First-principles data

Calculations on a (001)-cut slab of RhIr2 (about 11 Å thick, with Au for the outermost Rh) with HSEsol yield a work function of 5.67 eV.
With DFT (LDA), we obtain for a 2D form of Sn4Ge4Se5Te3 (Pm) (1 layer) (remark: doubtful: the cells may differ in a second way, such as a distortion that only some of them made, so their differences needn't come from the stated change) a hole mass (harmonic mean over directions) of 0.193 m_e.
With DFT-r2SCAN, we obtain for the neutral hydrogen interstitial (H_i) in ScRbS2O8 (P-3) (36-atom cell) (remark: doubtful: two programs disagree under PBEsol) a largest spin moment on one atom of 0.850 μB.
Calculations on rhombohedral BiFeO3 (R3c) with PBEsol+U yield a largest spin moment on one atom of 4.147 μB. Experimentally, it has an ordered moment of 4.11 μB (rhombohedrally distorted perovskite, single crystal, for Fe).
With DFT (LDA), we obtain for substitutional sulfur on the selenium site (S_Se) in Cu5Se2O (P21/m) (1 in 8) a density of states within about 0.4 eV of the Fermi level of 0.382 states/eV per atom.
With DFT-PBEsol, we obtain for Ca substituting for La in LaZnSbS (R-3m) (1 in 8) a substitution energy of 1.26 eV.
Calculations on substitutional antimony on the bismuth site (Sb_Bi) in BiLi6KO6 (R-3m) (1 in 4) with DFT-HSE06 (remark: doubtful: it includes the strain energy of another functional's geometry) yield a substitution energy of -2.65 eV.
Calculations on Al7In4GeP12 (P1) (middle pair) with SOGGA (remark: doubtful: it includes the strain energy of another functional's geometry) yield an interaction energy of the pair (negative for attraction) of -0.202 eV.